Calculated properties

Mg6S4SeTe (space group P3m1)
functional: PBEsol
calculated energy band gap: 1.14 eV

tetragonal LiAgGa2S4 (space group I-42m), (001) in-plane biaxial strain of +2.4%, no out-of-plane cell relaxation
functional: HSE06@PBE
calculated energy band gap: 2.35 eV

trigonal HgS (space group P3121), under 4 GPa pressure
functional: LAK
calculated energy band gap: 0.00 eV
lab value: HgS (P3121) at ambient pressure: band gap = 2.1 eV (red form)

NaO (space group P-62m)
functional: AM05
calculated energy band gap: 1.77 eV

monoclinic WMoO6 (space group P21), +3% [100] uniaxial strain
functional: PBE
calculated energy band gap: 1.11 eV

KNbO3 (space group Amm2)
functional: GW (G₀W₀@PBE)
remark: doubtful: the cell may not be fully relaxed
calculated energy band gap: 3.18 eV

rhombohedral Sc2GaAlO6 (space group R3)
functional: r2SCANh
calculated energy band gap: 5.90 eV

rhombohedral Sc2Fe17C3 (space group R-3m), +2.4% [0001] uniaxial strain
functional: revPBE
calculated energy band gap: 0.00 eV

rutile GeO2 (space group P42/mnm), +6.75% shear strain between [100] and [001]
functional: WC
calculated energy band gap: 1.11 eV
lab value: unstrained GeO2 (rutile, P42/mnm): band gap = 4.68 eV (10 K, optical absorption)

RhCo (space group P-6m2), +1% biaxial strain in the (0001) plane
functional: MS2
calculated energy band gap: 0.00 eV

monoclinic Sc2InGaSiO8 (space group Cm)
functional: PBE0
calculated energy band gap: 5.43 eV

orthorhombic Ga2Al2AsP3 (space group Fmm2)
functional: HSE06@PBE
calculated energy band gap: 2.16 eV

tetragonal CsLiZnF4 (space group P4/mmm)
functional: HSE06@PBE
calculated energy band gap: 6.33 eV

Co6PtMn (space group P4/mmm)
functional: PBEsol
calculated energy band gap: 0.00 eV

trigonal Cd3ZnSe4 (space group P3m1), shear strain of +4.5% between the [11-20] and [1-100] directions
functional: HSE06@PBE
calculated energy band gap: 1.27 eV

monoclinic ZrTiSi4 (space group P2/c)
functional: r²SCAN
calculated energy band gap: 0.00 eV